According to MACE-MPA-0 (machine-learned potential), NiAs-type molybdenum mononitride (uniaxial strain ε = +2% along [11-20]) has an elastic strain energy of 5.984 meV per atom and a uniaxial stress (tension positive) of 9.359 GPa.
At the PBEsol level, Al4As3P (P3m1) shows an average electron effective mass of 0.36 m₀.
According to PET-OMat-S (machine-learned potential), Ni2SeTe (P-3m1) (remark: without LO-TO splitting) has a highest-frequency Γ mode without LO–TO splitting of 224 1/cm.
At the rigid-ion Morse (force field) level, tetragonal BaAl2ZrO6 (P4/mmm, no. 123) shows an elastic tensor component C11 of 230.0 GPa, an elastic tensor component C12 of 232.1 GPa, an elastic tensor component C13 of 137.8 GPa, an elastic tensor component C33 of 315.4 GPa and an elastic tensor component C44 of 106.5 GPa.
According to r2SCAN+rVV10, orthorhombic GeSi2O6 (C222, no. 21) (external pressure of 12 GPa) has a calculated smallest direct gap of 5.050 eV.
According to r²SCAN, Ga4B2N3As3 (Cm) has a mean radius of the first coordination shell around the arsenic site of 2.749 Å.
At the LDA level, a 2D sheet of ordered TiCl1.5Br1.5 shows a maximum local spin moment of 0.853 μB.
At the RPBE level, tetragonal LaAlO3 (lanthanum aluminate) (I4/mcm, no. 140) (uniaxial strain ε = +1% along [001]) shows an elastic strain energy of 0.577 meV per atom and a uniaxial stress (tension positive) of 2.098 GPa.
According to SCAN, cubic CaCl2 (calcium chloride) (Fm-3m, no. 225) (+1.12% [110]/[001] shear strain) has an elastic strain energy of -0.491 meV per atom and a τ of 0.051 GPa.
At the PBE+D3(BJ) level, monoclinic ZrPtS4 (P2/m, no. 10) (+2.25% [010]/[001] shear strain) shows an elastic strain energy of 1.120 meV per atom and a τ of 0.811 GPa.
At the HSE03 level, a 2D sheet of Ge2PBr shows a CBM depth below vacuum of 4.07 eV.
At the PBEsol level, rutile tin dioxide shows a volume per atom of 12.2 Å³/atom. In the lab, it shows a volume of 11.92 Å³/atom (diffraction).
At the PBE level, monoclinic PtNi3Ti2Si2 (Pm, no. 6) shows a DOS within ~0.2 eV of E_F of 0.468 states/eV per atom.
At the PET-OMat-S+D3(BJ) (machine-learned potential) level, hexagonal B2NP (P-6m2, no. 187) (remark: without LO-TO splitting) shows a highest-frequency Γ mode without LO–TO splitting of 1334 1/cm.
At the rev-vdW-DF2 level, Ge2Ga2S5 (P-3m1) shows a volume per atom of 19.3 Å³/atom.
According to HSE06@PBE, monoclinic SnGeSi4O12 (C2, no. 5) has a calculated E_g of 5.59 eV.
According to SevenNet-0 (machine-learned potential), La2Ni4Zn3Ge3 (P6/mmm) (-1.2% biaxial strain in the (0001) plane) has a volume per atom of 16.8 Å³/atom.
At the PBE level, monoclinic ordered Ta0.75Nb0.25C (P2/m, no. 10) shows a DOS within ~0.4 eV of E_F of 0.332 states/eV per atom and an energy measured from that of the C2/m ordering with an unlike-pair fraction of 42% of 0.138 meV per atom.
At the HSE06 level, a sheet of CuBr shows an ionization energy of 6.37 eV.
At the LDA level, hexagonal SnZnS2 (P-6m2, no. 187) shows a heat of formation of -0.53 eV atom⁻¹.
According to rigid-ion Morse (force field), MgZnGe2O6 (Cm) has a volume per atom of 10.9 Å³/atom.
At the PBEsol level, a 2D sheet of TiSeTe shows an average nearest-neighbor distance of 2.592 Å, a distance between the outermost atomic planes of 3.805 Å, a unit-cell edge length a of 3.464 Å, a lattice parameter b of 6.162 Å and an average distance from the Ti site to its 6 nearest neighbors of 2.659 Å.
At the LAK level, tetragonal ZrSiTe (zirconium silicon telluride) (P4/nmm, no. 129) shows a calculated E_g of 0.00 eV.
At the r²SCAN level, trigonal Sn2Si4CGe5 (P3m1, no. 156) shows a DOS within ~0.4 eV of E_F of 0.116 states/eV per atom.
According to revTPSS, Hg4Te3Se (P-43m) has a volume per atom of 34.2 Å³/atom.
At the r²SCAN level, monoclinic ZrO2 (zirconia) (C2/m, no. 12) shows a unit-cell edge length a of 13.27 Å, a lattice parameter b of 3.987 Å, a unit-cell parameter c of 7.063 Å, a D_calc of 4.584 g/cm³, an average nearest-neighbor distance of 2.008 Å and a conventional-cell β of 107.2 °. When ZrO2 (α, monoclinic, P21/c) is measured, the density is 5.68 g/cm³ (293 K).
At the PET-MAD-S 1.6 (machine-learned potential) level, monoclinic CoAuSe4 (P21/c, no. 14) ((001) in-plane biaxial strain of -2%) shows an elastic strain energy of 7.445 meV per atom and a mean biaxial stress (tension positive) of -3.094 GPa.
At the HSE06@PBE level, orthorhombic ordered In0.5Ga0.5P (Pmn21, no. 31) shows a calculated E_g of 1.86 eV. Measurements on In0.5Ga0.5P (alloy, F-43m) find a band gap of 1.9 eV (295 K).
According to PET-OMAD-S (machine-learned potential), wurtzite mercury telluride (in the unit cell of CdTe) has a Hill-averaged shear modulus G_H of 10.35 GPa, a Young's modulus (Voigt–Reuss–Hill average) of 28.66 GPa, an elastic tensor component C11 of 55.51 GPa, an elastic tensor component C12 of 38.77 GPa, an elastic tensor component C13 of 28.66 GPa and an elastic tensor component C33 of 68.10 GPa. In the lab, unstrained HgTe (F-43m) shows a shear modulus of 14.7 GPa and a Young's modulus of 39.4 GPa (290 K, Hill average from single-crystal stiffnesses).
At the BLYP level, bcc iron (Im-3m, no. 229) shows a DOS within ~0.2 eV of E_F of 1.034 states/eV per atom, a mean Fermi speed of 3.661 10⁵ m/s, a spin polarisation near the Fermi level of 18.67 % and a maximum local spin moment of 2.399 μB. Experimentally, it has an ordered moment of 2.18 μB (for Fe, net of 3d and 4s parts, neutron diffraction).
At the PBE level, monoclinic ordered Zr0.25Ti0.75O2 (Cm, no. 8) ((100) in-plane biaxial strain of -3%) shows a longest O–neighbour distance in the first coordination sphere of 2.172 Å and an out-of-plane strain ε_⊥ for the (100) orientation of 3.084 %.
According to rev-vdW-DF2, Ni2SbTe2 (P63/mmc) has a volume per atom of 20.9 Å³/atom. As measured, it has a volume of 20.63 Å³/atom (diffraction).